Computed values

Nb₂O₁₁Sr₆ (#1) | HSE06 | electronic permittivity 3.56 | lowest optical vibration at Γ 46 cm⁻¹ | highest vibration at Γ, with the longitudinal shift 802 cm⁻¹
Rb2S3 (Cmc21) | r²SCAN | electronic permittivity 3.66
Ba₃O₇Sr₄ (#166) | HSE06 | electronic permittivity 3.53 | lowest optical vibration at Γ 39 cm⁻¹ | highest vibration at Γ, with the longitudinal shift 447 cm⁻¹
ordered Sr₀.₈Ca₀.₂O (#87) | r2SCAN0 | electronic permittivity 3.23 | lowest optical vibration at Γ 135 cm⁻¹ | highest vibration at Γ, with the longitudinal shift 512 cm⁻¹
CaLu₂O₄ (#63) | PBE0 | electronic permittivity 3.69 | lowest optical vibration at Γ 33 cm⁻¹ | highest vibration at Γ, with the longitudinal shift 627 cm⁻¹
ZnBeSe2 (I-42d) | HSEsol | electronic permittivity 5.92 | lowest optical vibration at Γ 90 cm⁻¹ | highest vibration at Γ, with the longitudinal shift 539 cm⁻¹
O₆Si₂Ti (#15) | HSE06 | electronic permittivity 3.19 | lowest optical vibration at Γ 118 cm⁻¹ | highest vibration at Γ, with the longitudinal shift 1208 cm⁻¹
Pb₃SnTe₄ (#123) | r²SCAN | electronic permittivity 28.24; vs expt.: Sn0.25Pb0.75Te (alloy, Fm-3m): electronic permittivity = 38 (film, 300 K, infrared reflectivity)
chalcopyrite copper gallium sulfide (#122) | r²SCAN | electronic permittivity 7.42 | lowest optical vibration at Γ 84 cm⁻¹ | highest vibration at Γ, with the longitudinal shift 389 cm⁻¹; vs expt.: electronic permittivity = 6.15 (chalcopyrite)
B₂Ni₅O₁₀Zr (#26) | HSE06, on the structure from r2SCAN+U | electronic permittivity 4.05
AsCdInS (#29) | r2SCANh | electronic permittivity 7.53 | lowest optical vibration at Γ 43 cm⁻¹ | highest vibration at Γ, with the longitudinal shift 301 cm⁻¹
olivine lithium nickel phosphate | HSE06, on the structure from r2SCAN+U | electronic permittivity 2.98